Calculated properties

r²SCAN+rVV10 gives chalcopyrite AgInSe2 a calculated Eg^dir of 0.36 eV. Experimentally, AgInSe2 (I-42d) has a band gap of 1.23 eV (chalcopyrite, 100 K, optical absorption).

rev-vdW-DF2 predicts that K2Cd(CN)4 [Fd-3m] has an orientation-averaged shear modulus G of 2.58 GPa, an orientation-averaged Young's modulus of 7.35 GPa, an isotropic transverse contraction ratio of 0.428, an elastic stiffness constant C11 of 21.4 GPa, an elastic stiffness constant C12 of 14.7 GPa and an elastic stiffness constant C13 of 14.7 GPa.

r²SCAN+D4 gives Sm2Mn3Sb4S12 [C2/m] (remark: 4f moments left out) a μ_spin(Mn) of 4.22 μB.

HSEsol predicts that La3CuGeSe7 [#173] has a calculated Eg^dir of 2.22 eV. In experiments on it, the band gap is 2.0 eV (hexagonal, approximate value).

PBE0 gives Ti3O5(OH)2 [#12] a calculated Eg^dir of 5.73 eV. In experiments on Ti3O5(OH)2 (layered trititanate, C2/m), the band gap is 3.65 eV (nanostructure, UV-vis diffuse reflectance).

revPBE gives C15 NbCr2 [Fd-3m] a mean atomic volume of 14.1 Å³ per atom. Experimentally, it has a volume of 14.13 Å³/atom (diffraction).

revPBE gives α-SnSe [Pnma] a ΔHf of -0.39 eV per atom. Measurements on it find a formation enthalpy of -88.6 kJ/mol.

QSGW predicts that M'-YTaO4 [#13] (geometry optimized with r2SCAN) has a calculated band gap Eg of 7.51 eV. In experiments on YTaO4 (P2/c), the optical gap is 5.1 eV (at an unstated temperature, from absorption and luminescence, on a powder).

r²SCAN-L gives Ni2VGa [#225] a net magnetization of 0.00 μB/atom.

HSE06+D3 predicts that CrOCl [#59] has a net magnetization of 1.00 μB/atom.

HSEsol predicts that β-BeI2 has a ΔHf of -0.68 eV per atom. Experimentally, BeI2 (phase not stated) has a formation enthalpy of -192.5 kJ/mol (298.15 K).

r2SCAN meta-GGA gives β-NaFeO2-type ZnGeN2 a ΔHf of -0.34 eV per atom.

vdW-DF-cx gives Li2B4O7 [#110] a mean atomic volume of 8.9 Å³ per atom. Experiment gives it a volume of 8.85 Å³/atom (diffraction).

BLYP predicts that CsGdCdSe3 [#63] (remark: in its own antiferromagnetic order) has a net magnetization of 0.00 μB/atom.

PET-OMat, harmonic, on a structure that the potential relaxed and DFT didn't predicts that ZrSiS [#129] (remark: without LO-TO splitting) has an ω_max(Γ) of 335 cm^-1. In experiments on it, the highest zone-centre phonon is 347 cm⁻¹ (tetragonal PbFCl-type, single crystal, 300 K, Raman spectroscopy).

r²SCAN+rVV10 gives Al [Fm-3m] a longitudinal sound velocity of 7.37 km s⁻¹, a shear-wave speed of 3.96 km s⁻¹ and a θD of 523 K. In experiments on Al (Fm-3m), the longitudinal speed of sound is 6.42 km/s (polycrystal, 295 K), the transverse speed of sound is 3.08 km/s (293 K, isotropic solid) and the Debye temperature is 398 K (fcc).

r²SCAN0 predicts that chalcopyrite CuFeS2 has a μ_spin(Fe) of 3.82 μB. In the lab, CuFeS2 (I-42d) shows an ordered moment of 3.57 μB (chalcopyrite, tetragonal, for Fe, 4.2 K, powder neutron diffraction).

LAK gives Pd2ZrGa [#225] an a-axis length of 6.522 angstrom. Experimentally, it has a = 6.375 Å (polycrystal, powder XRD).

vdW-DF2 predicts that Ni2MnGa [#225] has an a-axis length of 5.954 angstrom. Experiment gives Ni2MnGa (Fm-3m) a = 5.825 Å (cubic L2_1 Heusler austenite, powder, neutron diffraction).

PET-OMat (a learned potential that was trained on PBE), at its own relaxed structure and not DFT's gives fluorite-type SrCl2 [#225] a mean atomic volume of 29.1 Å³ per atom. In the lab, SrCl2 (Fm-3m) shows a volume of 28.23 Å³/atom (diffraction).

r²SCAN+rVV10 gives chalcopyrite AgFeSe2 a calculated band gap Eg of 0.65 eV. Experiment gives it a band gap of 0.23 eV (chalcopyrite).

HSEsol, Reuss's bound, as under hydrostatic pressure gives rhombohedral Bi [#166] a bulk modulus of 36 GPa. Experimentally, it has a bulk modulus of 30 GPa.

rev-vdW-DF2 gives YAuGe [#186] a mean atomic volume of 20.8 Å³ per atom. Experimentally, it has a volume of 20.52 Å³/atom (diffraction).

B3LYP gives Nb4AlC3 MAX phase an elastic stiffness constant C33 of 339 GPa, an elastic stiffness constant C44 of 160 GPa and an elastic stiffness constant C66 of 159 GPa.

RPBE predicts that δ-AuSn has an a-axis length of 4.461 angstrom and a length of lattice vector c of 5.721 angstrom. When it is measured, a = 4.32, c = 5.53 Å (NiAs type).

DFT-LDA gives hauerite (MnS2) [#205] a net magnetization of 0.33 μB/atom.

QSGW predicts that olivine Cd2GeO4 (geometry optimized with r2SCAN) has a calculated band gap Eg of 4.71 eV. As measured, Cd2GeO4 (Pnma) has a band gap of 3.15 eV (powder, photoelectrolysis spectra).

r2SCAN meta-GGA gives BaSnS2 [P21/c] a cohesive energy per atom of 4.29 eV per atom.

r²SCAN+rVV10 predicts that cubic GeTe [Fm-3m] has a mean atomic volume of 26.3 Å³ per atom. In experiments on GeTe (Fm-3m), the volume is 27.27 Å³/atom (diffraction).

revPBE+D3 predicts that CdO [Fm-3m] has a longitudinal sound velocity of 4.93 km s⁻¹, a shear-wave speed of 2.44 km s⁻¹ and a θD of 345 K. In the lab, CdO (Fm-3m) shows a Debye temperature of 450 K.

HSE06 hybrid DFT predicts that chalcopyrite AgAlS2 [I-42d] has a ΔHf of -0.90 eV per atom.

optB86b-vdW gives monoclinic EuPO4 a μ_spin(Eu) of 6.08 μB.